First-principles data

Q: What does DFT-r2SCAN give for Li4Be4AsP3 (space group Imm2)?
A: The lowest optical-branch frequency at the BZ center (negative for an imaginary mode) is 98.34 cm-1.

Task: estimate the DFT-r2SCAN result for Y2AgSi (space group Fm-3m).
Answer: mean atomic volume 22.6 Å3/atom

Task: estimate the DFT-PBEsol result for WMoSiGe3 (space group Cm).
Answer: lowest optical-branch frequency at the BZ center (negative for an imaginary mode) 125.7 cm-1

Q: What does DFT-HSE06 give for Al3GaInN5 (aluminum gallium indium nitride) (space group Imm2, No. 44)?
A: The calculated band-gap energy is 3.49 eV.

Task: estimate the r2SCAN+rVV10 result for Pb4ZnS2Te3 (space group R3m, No. 160).
Answer: ΔEf -0.37 eV per atom

Task: estimate the DFT (LDA) result for SnGe7C2 (space group I-4m2, No. 119) (+1% biaxial strain parallel to (100)).
Answer: mean atomic volume 18.3 Å3/atom

Task: estimate the DFT-r2SCAN result for PtIn2 (space group Fm-3m) (remark: without LO-TO splitting).
Answer: ω_max(Γ) 137 cm-1

Q: What does r2SCAN+D3(BJ)-ATM give for LiZn2AlO4 (lithium zinc aluminum oxide) (space group I-42m, No. 121)?
A: The average electronic part of the relative permittivity is 3.309, the zero-frequency electronic refractive index (directional average) is 1.819 and the optical birefringence (extraordinary minus ordinary) is -0.001.

Q: What does vdW-DF3-opt1 give for Ba2ScAgO4 (barium scandium silver oxide) (space group P4/mmm, No. 123)?
A: The mean atomic volume is 17.6 Å3/atom.

Q: What does DFT-PBEsol give for NdRuSi3 (space group I4mm)?
A: The lowest optical-branch frequency at the BZ center (negative for an imaginary mode) is 128.7 cm-1.

Task: estimate the TASK result for Sn2GeSi (space group Fmm2, No. 42) (-0.5% biaxial strain parallel to (100)).
Answer: DOS near EF (about ±0.2 eV) 0.019 states/eV per atom

Task: estimate the DFT-r2SCAN result for SrCr2C2 (strontium chromium carbide) (space group I4/mmm, No. 139) (+0.5% biaxial strain parallel to (001)).
Answer: net magnetization 0.81 μB/atom

Task: estimate the DFT-HSE06 result for Cd2Zn3O5 (cadmium zinc oxide) (space group Cm, No. 8) (uniaxial strain ε = +1.2% along [100]).
Answer: calculated minimum vertical band gap 1.626 eV, total energy per atom referenced to zero strain 0.821 meV per atom and axial stress under uniaxial loading (tensile positive) 1.640 GPa
In experiments on Cd0.4Zn0.6O (alloy, wurtzite, P63mc), the optical gap is 2.95 eV (direct, electrodeposited polycrystalline film, optical transmission).

Task: estimate the DFT-r2SCAN result for the Ca-Mg-Ga compound Ca2MgGa3 (space group R-3m, No. 166).
Answer: ΔEf -0.43 eV per atom

Q: What does DFT-r2SCAN give for the Nb-Cr-Co compound Nb2Cr3Co (space group R-3m, No. 166)?
A: The lowest optical-branch frequency at the BZ center (negative for an imaginary mode) is 155.7 cm-1.

Q: What does DFT-r2SCAN give for the Sc-Rh-In compound Sc4RhIn (space group P4/mmm, No. 123)?
A: The ΔEf is -0.55 eV per atom.

Q: What does DFT-r2SCAN give for Mo2TaNbC4 (molybdenum tantalum niobium carbide) (space group Pmm2, No. 25)?
A: The mean atomic volume is 10.8 Å3/atom.

Q: What does DFT-PBEsol give for the Ba-Ir-Cu compound Ba2IrCu (space group R3m, No. 160) (+1.5% biaxial strain parallel to (0001))?
A: The mean atomic volume is 34.2 Å3/atom.

Q: What does PET-MAD-S 1.6 (machine-learned potential) give for ScAl2GaN4 (space group Pmm2)?
A: The ΔEf is -1.40 eV per atom.

Q: What does PBEsol+DMFT give for NiPtF6 (nickel platinum fluoride) (space group R-3, No. 148) (+0.75% biaxial strain parallel to (10-10))?
A: The calculated band-gap energy is 2.89 eV.

Q: What does PET-OMat-S (machine-learned potential) give for chalcostibite CuSbS2 (space group Pnma) (remark: without LO-TO splitting)?
A: The ω_max(Γ) is 327 cm-1.
In experiments on CuSbS2 (orthorhombic chalcostibite, Pnma), the highest zone-centre phonon is 332 cm⁻¹ (film, Raman spectroscopy).

Q: What does DFT-HSE06 give for Hf2Ti2As (hafnium titanium arsenide) (space group P-3m1, No. 164)?
A: The ΔEf is -0.21 eV per atom.

Q: What does TPSS give for ScInY2N4 (scandium indium yttrium nitride) (space group C2/m, No. 12)?
A: The electron band mass is 0.37 m_0.

Q: What does MEAM (force field) give for the Cr-Co compound Cr2Co (space group Fd-3m, No. 227) (-0.5% biaxial strain parallel to (111))?
A: The total energy per atom referenced to zero strain is 1.435 meV per atom and the half-trace of the in-plane stress tensor (compression negative) is -3.620 GPa.

Q: What does B1WC give for Pb4CdSe5 (lead cadmium selenide) (space group R-3m, No. 166)?
A: The calculated band-gap energy is 0.81 eV.

Task: estimate the DFT-r2SCAN result for L21 Co2MnGa (remark: without LO-TO splitting).
Answer: ω_max(Γ) 277 cm-1
Experimentally, Co2MnGa (Fm-3m) has a highest zone-centre phonon of 260 cm⁻¹ (film, room-temperature infrared reflectance and transmittance).

Q: What does DFT-r2SCAN give for Na4AuIBrCl (space group P2/m, No. 10)?
A: The mean atomic volume is 27.1 Å3/atom.

Q: What does DFT-r2SCAN give for KNaLi2Se2 (potassium sodium lithium selenide) (space group P4mm, No. 99)?
A: The electron band mass is 0.30 m_0.

Task: estimate the mBEEF result for the La-Y-Hg-Zn compound LaYHgZn (space group F-43m, No. 216).
Answer: ΔEf -0.49 eV per atom

Q: What does r2SCAN+SOC give for Sn2GeSi5 (space group R3m, No. 160)?
A: The mean atomic volume is 23.8 Å3/atom.

Task: estimate the DFT-r2SCAN result for the Ta-Mo-W compound TaMoW6 (space group Cmmm, No. 65).
Answer: ρ(300 K) 4.8 μΩ·cm

Q: What does DFT-HSE06 give for CsAgO2 (cesium silver oxide) (space group C2/c, No. 15)?
A: The mean atomic volume is 24.9 Å3/atom.